crystal	symmetry	system	functional	remark	result	experiment
delafossite CuInO₂	-	+2.25% biaxial strain in the (0001) plane	PET-OMAD-S (machine-learned potential)	-	strain energy E_s 7.954 meV per atom; mean biaxial stress (tension positive) 4.000 GPa	-
AgGaSSe	-	sheet, on the lattice of InGaSSe	PBE	without LO-TO splitting	highest optical phonon frequency at Γ 291 cm^-1	-
zinc-blende ZnSe	-	-	PET-OMat-S (machine-learned potential)	-	VRH shear modulus G 27.78 GPa; E_VRH 71.46 GPa; elastic constant C11 79.02 GPa; elastic constant C12 44.01 GPa; elastic constant C44 37.87 GPa	shear modulus 29.1 GPa, Young's modulus 70 GPa (polycrystal, CVD), C11 89.5 GPa (zinc blende), C12 48.81 GPa (cubic, single crystal, 298 K, constant E), C44 44.05 GPa (single crystal)
LuYAl₂O₆	P4/mmm, tetragonal	at 6 GPa	r²SCAN	-	volume per atom 9.6 Å^3/atom	-
Ba₂TiNbO₆	P4/mmm, tetragonal	on the lattice of Ba2HfNbO6	AM05	-	density of states N(E) averaged over approximately E_F ± 0.2 eV 0.222 states/eV per atom	-
GaAl₃PAs₃	Pm, monoclinic	-	LDA	-	ΔE_f -0.45 eV/atom	-
cristobalite-type GeO₂	P4₁2₁2, tetragonal	+1% uniaxial strain along [110], other dimensions held	PBEsol	-	nearest-neighbor distance averaged over all atoms 1.753 angstrom; shortest Ge–X distance (X in the first shell) 1.753 angstrom; maximum first-shell bond length around germanium 1.756 angstrom	-
Ti₃SiGe₄	P-43m, cubic	-	rev-vdW-DF2	-	volume per atom 24.6 Å^3/atom	-
MnFePtNi	P4mm, tetragonal	-	PBEsol	doubtful	density of states N(E) averaged over approximately E_F ± 0.4 eV 1.058 states/eV per atom; largest local spin magnetic moment μ_spin 3.394 μ_B	-
GeSi2	Cm	at 6 GPa	Tersoff (force field)	-	volume per atom 19.7 Å^3/atom	-
PtCoNi₆	P4/mmm, tetragonal	-	PBEsol	-	ρ 11.40 g/cm^3; nearest-neighbor distance averaged over all atoms 2.454 angstrom; a-axis length 3.544 angstrom; unit-cell edge length c 7.031 angstrom; mean Pt-site bond distance (CN = 12) 2.540 angstrom	-
La₂Ti₂O₇ pyrochlore	-	-	r²SCAN	-	calculated energy gap 3.29 eV	La2Ti2O7 (monoclinic perovskite, P21): band gap 3.8 eV